{"formula": "HfSi5N8", "sg": "Pm, No. 6", "xc": "PET-OMAD-S (machine-learned potential)", "remark": "without LO-TO splitting", "highest zone-center phonon frequency [cm-1]": 1088}
{"formula": "YSc2In2N5", "sg": "Immm, No. 71", "xc": "PBE", "remark": "doubtful", "mean electron effective mass [m_e]": 0.62}
{"formula": "SrZrBi2", "sg": "R-3m, No. 166", "xc": "PBEsol", "density of states within about 0.2 eV of the Fermi level [states/eV per atom]": 0.269, "mean Fermi velocity [10⁵ m/s]": 5.683}
{"formula": "cubic PbF2", "case": "pressurized to 2.5 GPa", "xc": "PBEsol", "lattice constant a [Å]": 5.839, "density [g/cm³]": 8.183, "mean distance to the nearest neighbour [Å]": 2.528, "mean distance from the Pb site to its 8 nearest neighbours [Å]": 2.528, "experimental value": "PbF2 (fluorite, Fm-3m) at ambient pressure: density 7.763 g/cm³ (single crystal, 291 K); PbF2 (β, fluorite type, Fm-3m) at ambient pressure: a = 5.927 Å"}
{"formula": "InAgP2O6", "sg": "C2, No. 5", "xc": "PBE+D3", "calculated smallest direct gap [eV]": 1.588}
{"formula": "elpasolite Cs2LiYCl6", "sg": "Fm-3m, No. 225", "case": "pressurized to 3 GPa", "xc": "LDA", "remark": "without LO-TO splitting", "highest zone-center phonon frequency [cm-1]": 327}
{"formula": "TaNb2C3", "sg": "Immm, No. 71", "xc": "PBE", "volume [Å³/atom]": 11.3}
{"formula": "AuAgZn2", "sg": "Fm-3m, No. 225", "xc": "BLYP", "volume [Å³/atom]": 17.5, "experimental value": "volume 15.60 Å³/atom (diffraction)"}
{"formula": "ordered NbAs0.5P0.5", "sg": "Cm, No. 8", "xc": "PBE", "density of states within about 0.4 eV of the Fermi level [states/eV per atom]": 0.288}
{"formula": "MoFe", "sg": "Cmme", "xc": "r2SCAN", "calculated band gap [eV]": 0.00}
{"formula": "EuAl2Si2", "sg": "P-3m1, No. 164", "case": "+1.5% uniaxial deformation along [0001], cell otherwise fixed", "xc": "PBE", "mean distance to the nearest neighbour [Å]": 2.634, "shortest distance from Al to its first shell of neighbours [Å]": 2.525, "longest distance from Al to its first shell of neighbours [Å]": 2.601}
{"formula": "Hf2TiO6", "sg": "Immm, No. 71", "xc": "PBE", "remark": "doubtful", "hole mass (harmonic mean over directions) [m_e]": 0.664}